DFT results

CaIn3Ge4 in P3 | r²SCAN | calculated band gap: 0.00 eV
ordered K0.5Li0.5O in P21/m | HSE06 | calculated band gap: 4.36 eV
O7STi2 in C2/c | r2SCAN+rVV10 | cell volume per atom: 10.9 A^3/atom
(100) AsMg2N3 surface in Cmc21 | r²SCAN | γ_surf: 1.49 J m⁻²
MoPt2Ti in Pmmm | r²SCAN | E_f: -0.65 eV per atom
(102) AsCo4Mn2Si surface in I41/amd | r²SCAN | E_vac − EF: 4.55 eV
In2Ni3O6 in C2/m | r²SCAN | site magnetic moment (max.): 1.63 μ_B | μ_0M_s: 0.00 T | magnetic energy difference ΔE = E_other − EFM (lowest-energy other order): -6 meV per magnetic atom
Ge3N4 in Imma | DD-r2SCANH with spin-orbit coupling | Eg^dir − Eg (DD-r2SCANH): 0.00 eV
Ir2O5Sr in P-1 | r²SCAN | site magnetic moment (max.): 0.30 μ_B | μ_0M_s: 0.00 T
Fe3Li5O8 in C2/m | r2SCAN+U | E_f: -1.85 eV per atom
NiGeWO6 in Pbcn | r2SCAN+U | calculated smallest valence-to-conduction band separation at the same k-point: 2.94 eV
CoN4VY2 in P-1 | r²SCAN | E_f: -1.26 eV per atom
Al2MoO6 in P-31m, no spin | r²SCAN | E_f: -2.69 eV per atom
IrMoO5 in P-1 | r2SCAN+rVV10 | cell volume per atom: 11.2 A^3/atom
CuNiO2 in Cmcm | HSE06 fit to orders, Monte Carlo (remark: classical, and 479 K with the quantum factor) | Néel temperature TN from a fit to HSE06 energies of magnetic orderings: 193 K
LaNb8O14 in Pbam | r²SCAN | E_f: -2.78 eV per atom
Ni2O3 in R-3c | HSE06 | calculated band gap: 0.00 eV
CuHgO2 in C2/m | r2SCAN+U | modulus of rigidity: 20 GPa | elastic modulus: 55 GPa
SrAgCuSiSe4 in I-4, (101) surface | r2SCAN+rVV10 (remark: perhaps lowered by a distortion) | γ_surf: 0.55 J m⁻²
CNb2S4Sr3 in C2/c | r2SCAN+rVV10 (remark: the magnetic order is undecided) | magnetic moment per atom: 0.00 μ_B/atom
Ag2Au4Ra in Pmc21 | r²SCAN | calculated density: 13.11 g/cc | formation energy with respect to competing phases: 24 meV/atom | cohesive energy (E_coh): 3.33 eV per atom | Fermi-level density of states: 0.33 per eV per atom
VN in P42/mcm, no spin | r²SCAN | cell volume per atom: 8.6 A^3/atom [measured: VN (Fm-3m): volume = 8.82 Å³/atom (293 K, diffraction)]
(011) AsKO5Tc surface in Pna21 | r²SCAN (remark: may be polar) | γ_surf: 0.75 J m⁻²
Al12C12VY3 in P-3m1 | r²SCAN | calculated density: 3.86 g/cc | formation energy with respect to competing phases: 43 meV/atom | cohesive energy (E_coh): 5.78 eV per atom
Cd2Cu2O5 in I41/amd | r²SCAN | calculated density: 6.33 g/cc | formation energy with respect to competing phases: 130 meV/atom | cohesive energy (E_coh): 3.51 eV per atom
As5NbTi3 in R3m | r2SCAN+rVV10 | cell volume per atom: 18.3 A^3/atom
Pt2TeSe4 in P31m | r2SCAN+rVV10 | cell volume per atom: 22.4 A^3/atom
CuNi4 in R-3m, double counting: fixed, bands: pbesol, kelvin: 600 | PBEsol+DMFT at 600 K with a fixed double counting, paramagnetic | DMFT gap in the paramagnetic phase: 0.0 eV | DMFT mass enhancement: 1.98 | Sommerfeld coefficient γ per formula unit from DMFT: 77.4 mJ/(mol K²) | largest screened local moment along one axis from paramagnetic DMFT: 0.31 μ_B | largest DMFT instantaneous on-site magnetic moment (z component): 1.04 μ_B
(001) BeNb4Si surface in P4/mcc | r²SCAN | γ_surf: 2.73 J m⁻²
B3Li2NO4 in I-4m2 | AFQMC on cohesion (against r2SCAN) | AFQMC correction to E_coh: -0.03 eV per atom
CuGeMnNaO4 in Pc | spin-polarised G0W0@HSE06 (with r2SCAN+U's spin-orbit coupling added) | energy of the lowest unoccupied d state above the CBM (G0W0 on HSE06, with SOC): 3.60 eV
Bi2CaGe2 in Pbcm | r²SCAN | magnetic moment per atom: 0.00 μ_B/atom